Simulation summary

Formula  Symmetry  experiment  Theory  Remark  Result
gallium(III) nitride (GaN)  P6_3/mmc  GaN (P63mc): volume 11.52 Å³/atom (diffraction)  RPBE  -  cell volume per atom 10 Å³ per atom
La-123 (La-123)  -  -  DFT (PBEsol)  doubtful  D(E) averaged from about 0.4 eV below to about 0.4 eV above EF 0.355 states/eV per atom